{"compound": "PdNiGe", "space_group": "P4/nmm", "system": "(100) surface, 3.6 Å film", "method": "DFT-PBE", "remark": "doubtful: it includes the strain energy of another functional's geometry", "γ_surf [J/m^2]": 1.5}
{"compound": "MnP-type PdGe(001) slab", "system": "film thickness 6.2 Å", "method": "DFT-r2SCAN", "remark": "doubtful: it includes the strain energy of another functional's geometry", "γ_surf [J/m^2]": 1.3}
{"compound": "ordered W₀.₅Mo₀.₅Se₂", "space_group": "Pmma, No. 51", "system": "two-dimensional structure, layer count 1", "method": "DFT-r2SCAN", "valence band maximum below the vacuum level [eV]": 5.4}
{"compound": "TaNiAl2", "space_group": "I-4m2", "system": "(100) surface, 7.5 Å film", "method": "WC", "workfunction [eV]": 4.2}
{"compound": "La₂Y₂Lu₂O₉", "space_group": "P3m1, No. 156", "system": "N dopant on an O site (N_O) (next to 3 La and 1 Lu), 1-in-27 replacement", "method": "DFT-PBE", "total spin magnetic moment of the cell [Bohr magnetons]": 1, "maximum site-projected spin moment [Bohr magnetons]": 0.469}
{"compound": "MoS₂", "system": "two-dimensional structure", "method": "DFT-PBEsol", "electron affinity (EA) [eV]": 4.4}
{"compound": "SrTiO3", "space_group": "P4/mmm", "system": "under +1% of biaxial strain in the (001) plane", "method": "DFT-PBE", "cell parameter a [angstrom]": 3.981, "c-axis lattice parameter [angstrom]": 3.917}
{"compound": "CdZnCl2Br2", "space_group": "Cm", "system": "sheet, 2 layers", "method": "SCAN", "electron affinity (EA) [eV]": 3.6}
{"compound": "HfSn₂GeO₈", "space_group": "P1̄, No. 2", "method": "DFT (LDA)", "formation energy [eV per atom]": -2.5}
{"compound": "TiTaRuCo(110) slab", "space_group": "P4mm, No. 99", "system": "film thickness 6.4 Å", "method": "CHGNet 0.3.0 (machine-learned potential)", "γ_surf [J/m^2]": 1.2}
{"compound": "Ba₃HfTi₂O₉", "space_group": "Cm, No. 8", "system": "neutral Ba vacancy (V_Ba) (site 1 of 3), calculated in a cell of 30 atoms", "method": "DFT-PBEsol", "remark": "doubtful", "total spin magnetic moment of the cell [Bohr magnetons]": 0.404, "maximum site-projected spin moment [Bohr magnetons]": 0.059}
{"compound": "ordered PtGe₀.₅Si₀.₅", "space_group": "Pmn2₁, No. 31", "method": "SevenNet-0 (machine-learned potential)", "wavenumber of the lowest-lying optical phonon at the Brillouin zone centre (negative if imaginary) [1/cm]": 11.84}
{"compound": "LaMnRuSi₂", "space_group": "I4̄m2, No. 119", "method": "DFT-PBEsol", "theoretical bandgap energy [eV]": 0.0}
{"compound": "Ta₅NbN₆", "space_group": "Pmm2, No. 25", "system": "C dopant on a N site (C_N) (site 3 of 4), 1-in-12 replacement", "method": "DFT-PBEsol", "substitution energy [eV]": 1.9}
{"compound": "Cd₂In₃GaO₈", "space_group": "R3̄m, No. 166", "system": "neutral Ga-on-In antisite (Ga_In), calculated in a cell of 28 atoms", "method": "PBE+D3(BJ)", "theoretical largest spacing between adjacent energy levels near the Fermi level [eV]": 1.015, "theoretical E_gap (HOMO-LUMO) [eV]": 1.015}
{"compound": "brookite TiO₂(010) slab", "system": "film thickness 9.2 Å", "method": "DFT-HSE06", "valence band maximum below the vacuum level [eV]": 9.0, "experimental value": "TiO2 (anatase, I41/amd): ionisation energy = 7.3 eV (valence band maximum relative to vacuum)"}
{"compound": "ordered Sc₀.₅Al₀.₅N(110) slab", "space_group": "P4/mmm, No. 123", "system": "film thickness 6.4 Å", "method": "DFT-PBEsol", "valence band maximum below the vacuum level [eV]": 3.6}
{"compound": "ordered AlSb₀.₅As₀.₅", "space_group": "Pmn2₁, No. 31", "method": "DFT-PBEsol", "remark": "doubtful", "low-frequency dielectric constant": 13}
{"compound": "SiC", "space_group": "Ama2", "system": "(100) surface, 8.6 Å film", "method": "DFT-r2SCAN", "valence band maximum below the vacuum level [eV]": 5.2, "experimental value": "SiC (cubic, F-43m): ionisation energy = 7 eV (photoemission threshold)"}
{"compound": "InAl4P3As2", "space_group": "Cm", "system": "neutral Al-on-As antisite (site 1 of 2), 30-atom cell, from the pure elements", "method": "MACE-MPA-0 (machine-learned potential)", "E_f [eV]": 2.6}
{"compound": "Ir₂P(111) slab", "space_group": "Fm3̄m, No. 225", "system": "film thickness 9.7 Å", "method": "rev-vdW-DF2", "remark": "doubtful: it includes the strain energy of another functional's geometry", "γ_surf [J/m^2]": 2.2}
{"compound": "NaNO₂(110) slab", "space_group": "Imm2, No. 44", "system": "film thickness 15.2 Å", "method": "DFT-r2SCAN", "electron affinity (EA) [eV]": 3.2}
{"compound": "Ru₂CoPtAl₄", "space_group": "P4/mmm, No. 123", "method": "DFT-PBEsol", "c33 [GPa]": 360.2, "c44 [GPa]": 117.3, "Poisson's ratio (Voigt–Reuss–Hill average)": 0.275, "longitudinal sound speed in the polycrystalline material [km s⁻¹]": 6.277, "transverse wave speed cT in a polycrystalline solid [km s⁻¹]": 3.495, "θD from elastic constants [K]": 493.2}
{"compound": "B2 FeRh", "space_group": "Pm3̄m, No. 221", "method": "DFT-PBEsol", "volume per atom [Å³ per atom]": 13, "experimental value": "volume = 13.41 Å³/atom (diffraction)"}